Calculated properties

ordered Hf₀.₂₅Zr₀.₅Ti₀.₂₅Se₂ (P2/m), free-standing 2D crystal, 2 layers thick
functional: rev-vdW-DF2
ionization potential: 5.6 eV

CdSe (Fm-3m), (001) surface, 11.3 Å film
functional: AM05
work function Φ: 5.0 eV

InTe-I, (100) facet, 8.6 Å thick film
functional: DFT-PBE
ionization potential: 5.1 eV

MgHgTe2 (R3m), (11-20) surface, 9.2 Å film
functional: HSE06@PBE
ionization potential: 5.8 eV

ordered LiCl₀.₅Br₀.₅ (P4/mmm), (110) facet, 16.0 Å thick film
functional: DFT-PBE
surface energy σ: 0.1 J/m2

MnP-type NiGe
functional: SevenNet-l3i5 (machine-learned potential)
V/N: 14 A^3/atom
measured: volume = 13.40 Å³/atom (diffraction)

Ge₆Si (C2/m), (001) facet, hydrogen-terminated film, 9.2 Å thick
functional: DFT-PBE
ionization potential: 4.4 eV

Ti₃Co₃Ge₂Si (P3), Co_Ti×, cell size N_atoms = 27
functional: DFT-PBEsol
average outward movement of the atoms coordinating the defect site: -0.034 Å
maximum host-atom displacement: 0.164 Å

GeSi₂ (P3m1), P_Si (site 7 of 8), doped with 3.12% phosphorus
functional: DFT-PBEsol
calculated E_gap (HOMO-LUMO): 0.000 eV

RhNiAs (P4/nmm)
functional: DFT-PBEsol
density of states N(E) averaged over approximately EF ± 0.4 eV: 0.252 states/eV per atom

CeIr2P2 (P4/nmm)
functional: DFT-PBEsol
V/N: 16 A^3/atom

Ge₅Si₂C (P3m1), V_Ge× (site 3 of 5), 32-site supercell, all Δμ = 0 relative to the elemental phases
functional: DFT-PBEsol
defect formation energy: 2.5 eV

ZrSiC₂ (P6₃mc), V_C× (3-fold site), cell size N_atoms = 32
functional: DFT-PBEsol
remark: doubtful: the moment doesn't fit the electron count, so bands are partly filled on this k-mesh
cell spin magnetic moment: 0.861 μ_B
maximum local spin moment: 0.043 μ_B

fcc Ca (Fm-3m), (110) surface, 7.8 Å film
functional: PBE+D3(BJ)
density of states N(E) averaged over approximately EF ± 0.2 eV: 1.385 states/eV per atom

ordered InSe₀.₅S₀.₅ (R3m), free-standing 2D crystal, 1 monolayer
functional: PBE0@PBE
calculated minimum direct energy gap: 3.226 eV

Ge₂N₂O (Cmc2₁)
functional: DFT-r2SCAN
heat of formation: -0.7 eV/atom

tetragonal ZrO₂, (100) facet, 5.4 Å thick film
functional: RPBE
ionization potential: 4.7 eV

ordered Sc₀.₅Al₀.₅N (P3m1), Oᵢ×, 36-site supercell, all Δμ = 0 relative to the elemental phases
functional: MACE-MPA-0 (machine-learned potential)
defect formation energy: -0.5 eV

NiFe (P-6m2)
functional: MACE-MPA-0 (machine-learned potential)
V/N: 11 A^3/atom
measured: NiFe (P4/mmm): volume = 11.49 Å³/atom (diffraction)

ordered Hf₀.₈Zr₀.₂C (Immm)
functional: PET-MAD-S 1.6 (machine-learned potential)
G_VRH: 171.5 GPa
VRH Young's modulus: 406.5 GPa
ω_max(Γ) of the simulation cell: 629.1 1/cm
Poisson's ratio (Voigt–Reuss–Hill average): 0.185
longitudinal sound velocity vl (polycrystalline): 6.245 km s⁻¹
vt (polycrystal): 3.883 km s⁻¹

Tl₂TiF₆ (P-3m1), (11-20) facet, 11.8 Å thick film
functional: DFT-r2SCAN
ionization potential: 8.0 eV

MgHg₂S₂Se (P3m1), (11-20) facet, 6.3 Å thick film
functional: DFT-HSE06
calculated band gap: 2.3 eV

CoFe (R-3m), (11-20) facet, 6.3 Å thick film
functional: DFT (LDA)
density of states N(E) averaged over approximately EF ± 0.2 eV: 1.289 states/eV per atom
DOS spin polarization near EF: -64.23 %
maximum local spin moment: 2.804 μ_B

C, B_C in a sheet, 1/32 substitution
functional: DFT-PBEsol
work function Φ: 5.0 eV